{"formula": "CdZn4SSe4", "sg": "R3m", "xc": "HSE12s", "m_e* [m0]": 0.15}
{"formula": "CSi5", "sg": "Cmc21, orthorhombic", "xc": "r2SCAN", "density [g/cm^3]": 2.369, "⟨d_NN⟩ [Å]": 2.079, "lattice constant a [Å]": 3.521, "b-axis length [Å]": 10.03, "lattice parameter c [Å]": 12.10, "mean bond length between the C site and its 4 nearest neighbours [Å]": 2.001}
{"formula": "Ti4Se5Te3", "sg": "P3m1", "case": "on the lattice of Mo4Se5Te3", "xc": "BEEF-vdW", "DOS near E_F (about ±0.4 eV) [states/eV per atom]": 0.744}
{"formula": "Rb2CaMgF6", "sg": "Fm-3m", "case": "at 3 GPa", "xc": "r2SCAN", "V/N [Å³ per atom]": 14.6}
{"formula": "Ag2CdGeTe4", "sg": "I-4, tetragonal", "xc": "r2SCAN", "formation energy from the elements [eV/atom]": -0.22}
{"formula": "Au2NiGa", "sg": "P4/mmm, tetragonal", "xc": "PET-OMat-S (machine-learned potential)", "V/N [Å³ per atom]": 15.4}
{"formula": "CuPt-ordered GaAlAs2", "sg": "R3m", "case": "at 2 GPa", "xc": "r2SCAN", "volumetric change [%]": -2.517}
{"formula": "InGa3Se4Te2", "sg": "Cm, monoclinic", "xc": "r2SCAN", "V/N [Å³ per atom]": 29.0}
{"formula": "two-layer pseudowollastonite (CaSiO3)", "sg": "C2/c", "case": "+2.4% uniaxial strain along [001]", "xc": "rigid-ion Morse (force field)", "V/N [Å³ per atom]": 13.5, "observed": "unstrained CaSiO3 (C2/c): volume = 13.27 Å³/atom (diffraction)"}
{"formula": "MoAlB4", "sg": "Immm, orthorhombic", "xc": "LDA (VWN)", "DOS near E_F (about ±0.2 eV) [states/eV per atom]": 0.307}
{"formula": "Zr3S4Te2", "sg": "P-3m1, trigonal", "case": "+1% isotropic strain within the (0001) plane", "xc": "rVV10", "V/N [Å³ per atom]": 26.2}
{"formula": "Sn3SiO8", "sg": "P3, trigonal", "xc": "r2SCAN", "formation energy from the elements [eV/atom]": -1.78}
{"formula": "GaAlPSb", "sg": "Pmm2, orthorhombic", "xc": "r2SCAN", "lattice constant a [Å]": 4.102, "b-axis length [Å]": 4.103, "lattice parameter c [Å]": 5.823, "density [g/cm^3]": 4.227, "⟨d_NN⟩ [Å]": 2.469}
{"formula": "Hg5Se4Te", "sg": "R-3m", "xc": "PET-MAD-S 1.6 (machine-learned potential)", "formation energy from the elements [eV/atom]": -0.10}
{"formula": "Ca2BiSbO6", "sg": "R-3, rhombohedral", "xc": "PBEsol+D3(BJ)", "formation energy from the elements [eV/atom]": -2.24}
{"formula": "Ti3SbGa2N2", "sg": "P3m1, trigonal", "xc": "rev-vdW-DF2", "remark": "doubtful: it includes the strain energy of another functional's geometry", "formation energy from the elements [eV/atom]": -0.87}
{"formula": "In3As2P", "sg": "I-4m2", "xc": "PBEsol", "V/N [Å³ per atom]": 27.3}
{"formula": "SrIrRhSe6", "sg": "P312", "xc": "MVS", "DOS near E_F (about ±0.2 eV) [states/eV per atom]": 0.394}
{"formula": "ScZn2SbO6", "sg": "R3, rhombohedral", "case": "uniaxial ε_[0001] = +3.6%, ε_⊥ = 0", "xc": "PBEsol", "minimum optical phonon frequency ω_min at the Γ point (imaginary modes negative) [cm⁻¹]": 71.94, "average high-frequency dielectric constant": 4.776, "polarization-averaged long-wavelength refractive index": 2.185, "refractive index difference n_e − n_o": -0.007}
{"formula": "SrCaLa4C2Sn2", "sg": "I4/mmm, tetragonal", "xc": "PET-OMAD-S (machine-learned potential)", "remark": "doubtful: the cell and its end members may not have kept one structure", "CaLa2CSn–SrLa2CSn mixing energy (P4/mmm endmembers as reference) [meV per atom]": 0.584}
{"formula": "HfTi3N2", "sg": "Amm2, orthorhombic", "xc": "SevenNet-l3i5 (machine-learned potential)", "V/N [Å³ per atom]": 13.2}
{"formula": "NiAs-type barium monoxide", "case": "under uniaxial strain of +1.2% in the [1-100] direction", "xc": "PBEsol", "minimum optical phonon frequency ω_min at the Γ point (imaginary modes negative) [cm⁻¹]": 81.00, "average high-frequency dielectric constant": 4.657, "polarization-averaged long-wavelength refractive index": 2.158, "observed": "unstrained BaO (Fm-3m): electronic permittivity = 3.83; unstrained BaO (rock-salt, Fm-3m): refractive index = 1.98 (at 589 nm)"}
{"formula": "CaSnS2", "sg": "P4/mmm, tetragonal", "xc": "PBEsol", "remark": "without LO-TO splitting", "ω_max(Γ) [cm⁻¹]": 229}
{"formula": "BaCu2S2", "sg": "I41/amd, tetragonal", "xc": "PBEsol", "remark": "without LO-TO splitting", "ω_max(Γ) [cm⁻¹]": 400}
{"formula": "BaAu3Si", "sg": "Pm-3m, cubic", "xc": "AM05", "formation energy from the elements [eV/atom]": -0.44}
{"formula": "CdI2-type vanadium diiodide", "case": "under uniaxial strain of -1.5% in the [1-100] direction", "xc": "rVV10", "V/N [Å³ per atom]": 32.1}
{"formula": "lutetium stannate", "sg": "Fd-3m, cubic", "xc": "r2SCAN", "lattice constant a [Å]": 10.30, "density [g/cm^3]": 8.502, "⟨d_NN⟩ [Å]": 2.095, "observed": "a = 10.294 Å (pyrochlore)"}
{"formula": "Au10SnGe", "sg": "P-1", "xc": "rMS-RPBEl", "remark": "doubtful: it includes the strain energy of another functional's geometry", "formation energy from the elements [eV/atom]": -0.01}
{"formula": "BaCaRh2Ge2", "sg": "P4mm, tetragonal", "xc": "SCAN", "remark": "doubtful: it includes the strain energy of another functional's geometry", "formation energy from the elements [eV/atom]": -0.83}
{"formula": "Mg2Zn3S5", "sg": "I4/mmm, tetragonal", "xc": "B3PW91", "theoretical VBM–CBM gap [eV]": 1.53}
{"formula": "Y6AlCr2N3", "sg": "C2/m, monoclinic", "xc": "PET-OMat-S (machine-learned potential)", "remark": "not the ground state", "bulk modulus [GPa]": 72}
{"formula": "rocksalt magnesium selenide", "case": "-2% isotropic strain within the (001) plane", "xc": "r2SCAN", "V/N [Å³ per atom]": 19.8}